DFT results

When intermetallic Ni3AuSn3 [No. 8] is calculated with MACE-MPA-0 (machine-learned potential), the shear modulus (Hill average) is 33.59 GPa, the Young's modulus (Hill average) is 90.41 GPa, the Poisson's ratio (Hill average) is 0.346, the longitudinal speed of sound in a polycrystal is 3.809 km/s, the transverse speed of sound in a polycrystal is 1.849 km/s and the elastic Debye temperature is 237.8 K. When WAs (tungsten arsenide) [No. 63] (-1.5% (001) biaxial strain) is calculated with HSE06 hybrid DFT, the volume is 15 Å³/atom. When intermetallic Pt10CdIn [No. 65] (-0.8% (001) biaxial strain) is calculated with r2SCAN meta-GGA, the longest distance from In to its first shell of neighbours is 2.846 Å and the strain normal to the (001) plane is 1.135 %. We ran BLYP on intermetallic Cr3Rh13 [No. 38] and found that its density of states within about 0.4 eV of the Fermi level is 1.186 states/eV per atom, its spin polarisation near the Fermi level is 10.62 % and its largest spin moment on one atom is 1.450 μB. We ran PET-OMat-S (machine-learned potential) on ordered In0.5Ga0.5N [No. 164] and found that its formation energy is 0.0 eV/atom. When YBO2Se [No. 36] is calculated with AM05, the electron effective mass is 1.59 m_e. When hexagonal VSi2 (+0.5% (11-20) biaxial strain) is calculated with CHGNet 0.3.0 (machine-learned potential), the volume is 13 Å³/atom. Experimentally, unstrained VSi2 (P6422) has a volume of 12.82 Å³/atom (diffraction). When Ca4SbBr5 [C2/m] (+3% uniaxial strain along [010], other dimensions held) is calculated with rSCAN, the calculated band gap is 1.9 eV. We ran DFT (PBEsol) on K2CaBr4 (potassium calcium bromide) [No. 139] and found that its lowest optical phonon at the zone centre (negative if imaginary) is -35.67 cm⁻¹, its mean electronic relative permittivity is 2.769, its long-wavelength refractive index (mean over directions) is 1.664 and its birefringence (extraordinary less ordinary index) is -0.005. We ran DFT (PBEsol) on PuNi2Si2 (plutonium nickel silicide) [No. 139] and found that its magnetic moment is 0.0 μB/atom. When MnRh2In [P4/mmm] (-2% biaxial strain in the (001) plane) is calculated with DFT (PBEsol), the density of states within about 0.2 eV of the Fermi level is 0.612 states/eV per atom, the mean Fermi velocity is 2.697 10⁵ m/s, the spin polarisation near the Fermi level is 70.49 %, the largest spin moment on one atom is 3.490 μB, the energy relative to the unstrained cell is 8.507 meV/atom and the mean in-plane stress, positive in tension is -4.197 GPa. We ran r2SCAN meta-GGA on ordered Zr0.8Ti0.2Mg [No. 123] (-1% (001) biaxial strain) and found that its lattice constant a is 3.446 Å, its lattice constant c is 17.76 Å, its density is 4.206 g/cm³, its mean distance to the nearest neighbour is 3.001 Å, its shortest distance from Ti to its first shell of neighbours is 2.920 Å and its longest distance from Ti to its first shell of neighbours is 2.920 Å. We ran DFT-LDA on C5H5FBrN [P21/m] (remark: doubtful) and found that its hole mass (harmonic mean over directions) is 2.854 m_e. When intermetallic NbPtCu4 [No. 216] is calculated with SG4, the density of states within about 0.2 eV of the Fermi level is 0.594 states/eV per atom. We ran PET-MAD-S 1.6 (machine-learned potential) on intermetallic Y5HfZn6 [No. 71] and found that its volume is 22 Å³/atom. We ran mBEEF on Mg2TaN3 (magnesium tantalum nitride) [No. 15] (+1.5% uniaxial deformation along [010], cell otherwise fixed) and found that its electron effective mass is 0.65 m_e.